First-principles data

GGA-PBE gives Co5Ru3 in Pmm2 a magnetization M of 0.8 μB/atom. HSE gives AgCuS in Cmcm (remark: doubtful: the step to a band edge, which was taken from another method's bands, may not hold here) a calculated energy gap of 1.0 eV. Experiment gives AgCuS (room-temperature orthorhombic (beta), Cmc21) a band gap of 0.9 eV (optical diffuse reflectance). DFT-LDA predicts that BiSbSeTe2 in C2/m (C2/m order with 67% unlike pairs) (remark: doubtful: it includes the strain energy of another functional's geometry) has a total energy minus that of the C2/m configuration in which 56% of pairs are unlike of 0.735 meV atom⁻¹. GGA-PBE predicts that In6IrSi2O8 in Fm-3m has a volume of 15 Å³/atom.